r2SCAN+D3(BJ) gives C$_{8}$H$_{28}$F$_{6}$N$_{2}$O$_{4}$V$_{2}$ (P-1) (at 2 gigapascals) a magnetization M of 0.04 μ_B/atom. PET-OMat-S (machine-learned potential) predicts that CuAl2-type Ta$_{2}$Ni has a mean atomic volume of 15.6 Å^3/atom. Experiment gives it a volume of 15.55 Å³/atom (diffraction). rev-vdW-DF2 gives the cesium lithium tin chloride CsLiSn$_{4}$Cl$_{10}$ (I422) an electron band mass of 0.61 m_0. HSE06 gives ordered Ga$_{0.4}$Al$_{0.6}$N (Imm2) (shear strain of +6.75% between the [001] and [100] directions) a theoretical minimum direct band gap of 4.182 eV, a strain energy E$_{s}$ of 27.67 meV atom⁻¹ and a τ of 12.19 GPa. Experimentally, Ga0.4Al0.6N (alloy, wurtzite, P63mc) has a band gap of 4.72 eV (film, 295 K, optical transmission). r2SCANh predicts that the magnesium cadmium mercury telluride MgCd$_{2}$Hg$_{2}$Te$_{5}$ (I-4m2) has a theoretical E$_{g}$ of 1.07 eV. MACE-MPA-0 (machine-learned potential) gives CoPd$_{4}$Al$_{5}$ intermetallic (P4/mmm) (remark: without LO-TO splitting) a highest phonon wavenumber at q = 0 (without LO–TO splitting) of 333 cm^-1. r²SCAN gives RuGe (Pnma) a cell length a of 5.929 Å, a unit-cell parameter b of 3.074 Å, a cell parameter along the c axis of 6.463 Å, a D$_{calc}$ of 9.794 g/cm3 and a ⟨d$_{NN}$⟩ of 2.496 Å. PBEsol gives the lithium titanium iridium silicide LiTiIrSi (F-43m) an enthalpy of formation of -0.87 eV atom⁻¹.